[r²SCAN] manganese cobalt silicide MnCo₂Si, thin (110)-oriented layer, ca. 8 Å thick: theoretical band gap Eg = 0.00 eV
[HSE06@PBE] trigonal Zn₃SeTe₂ (P3m1, No. 156), (11-20) surface plane, 4.2 Å slab: ionisation energy = 6.04 eV
[r2SCAN+rVV10] SnGe3SSe3 (Pm), neutral Ge vacancy (next to 1 S and 2 Se), 32-atom cell: theoretical largest energy gap near the Fermi level = 1.021 eV, theoretical gap between the highest occupied and lowest unoccupied levels = 0.000 eV
[r²SCAN] rhombohedral Ba₃Al₃SiGe₂ (R32, No. 155): E_form = -0.54 eV/atom
[PET-OMat-S (machine-learned potential)] monoclinic Ta₄W₂CN₅ (Pm, No. 6): E_form = -0.80 eV/atom
[LDA] 2H-WS₂ (P6₃/mmc, No. 194), P replacing S, site fraction 1/16 (remark: doubtful: it includes the strain energy of another functional's geometry): substitution energy E_sub = 1.98 eV
[GFN1-xTB (tight binding)] Si2CGe (P3m1), B substituting for C, 1 in 9: density of states N(E) averaged over approximately EF ± 0.4 eV = 0.103 states/eV per atom
[LDA] Bi₂GaSbS₆, 2D sheet (remark: doubtful: it includes the strain energy of another functional's geometry): mixing enthalpy ΔH_mix with respect to BiSbS₃ and BiGaS₃ in the same 2D structure = 18.11 meV/atom
[rev-vdW-DF2] monoclinic manganese iron chloride MnFeCl₄ (C2/m, No. 12), 2D sheet, 1-layer slab: average nearest-neighbor distance ⟨dNN⟩ = 2.479 Å, thickness between the outermost atoms = 2.807 Å, a = 3.563 Å, cell parameter along the b axis = 6.231 Å
[PBE] rhombohedral strontium copper arsenide SrCu₄As₂ (R-3m, No. 166), (10-10) surface plane, 3.6 Å slab: theoretical band gap Eg = 0.00 eV
[PBEsol+D3(BJ)] rock-salt CaTe (Fm-3m, No. 225) (remark: doubtful: it includes the strain energy of another functional's geometry): E_form = -1.68 eV/atom; vs experiment: formation enthalpy = -263.6 kJ/mol (B1, 298.15 K)
[HSE06] HfSnS2Se2 (Pm), sheet, 1 layer (remark: doubtful: the step to a band edge, which was taken from another method's bands, may not hold here): theoretical Eg^dir = 1.250 eV
[PBE] tetragonal thallium iodide TlI (I4/mmm, No. 139), Cd replacing Tl, biaxial ε∥ = +1% on (001), doping level 1/16 (remark: doubtful): net spin magnetic moment per cell = 0.500 μB, largest atomic spin magnetic moment = 0.200 μB
[r²SCAN] rhombohedral intermetallic IrCo₂CuAl₄ (R-3m, No. 166), Au replacing Cu, site fraction 1/4: density of states N(E) averaged over approximately EF ± 0.4 eV = 0.327 states/eV per atom, spin polarization ratio near the Fermi energy = -14.52 %, largest atomic spin magnetic moment = 1.152 μB
[PBEsol] cubic intermetallic NaTl (Fd-3m, No. 227), (001) surface plane, 17.3 Å slab: theoretical band gap Eg = 0.00 eV
[r²SCAN] SnSiGe2 (R3m), (11-20) surface, 8.2 Å film, hydrogen-capped: CBM depth below vacuum = 3.35 eV
[PBEsol] rhombohedral ordered Ga₀.₅Al₀.₅Sb (R3m, No. 160): volume per atom = 29.0 Å³ per atom
[optB88-vdW] Ag2InGaO4 (P-6m2), N substituting for O (site 2 of 4), 12.5% N: net spin magnetic moment per cell = 0.951 μB, largest atomic spin magnetic moment = 0.456 μB
[TPSS] AgYO2 (P63/mmc), neutral Y vacancy, 32-atom cell: net spin magnetic moment per cell = 3 μB, largest atomic spin magnetic moment = 0.285 μB
[HSE06] α-Si₃N₄ (P31c, No. 159), neutral N vacancy (site 3 of 4), 28-site supercell: theoretical largest energy gap near the Fermi level = 2.228 eV, theoretical gap between the highest occupied and lowest unoccupied levels = 0.000 eV; vs experiment: undoped Si3N4 (P31c): optical gap = 5.6 eV (powder, diffuse reflectance edge)
[HSE06] hafnium sulfide HfS₂, 2D sheet: theoretical band gap Eg = 2.00 eV
[SevenNet-l3i5 (machine-learned potential)] TiSnO4 (I-4m2), Ta substituting for Sn, 1 in 5: substitution energy E_sub = -4.23 eV
[revPBE+D3] trigonal Cd₃SeTe₂ (P3m1, No. 156), (11-20) surface plane, 9.2 Å slab: ionisation energy = 5.35 eV
[PET-OMAD-S (machine-learned potential)] monoclinic Ga₂S₃, (010) surface plane, 6.3 Å slab: surface energy γ = 0.45 J m⁻²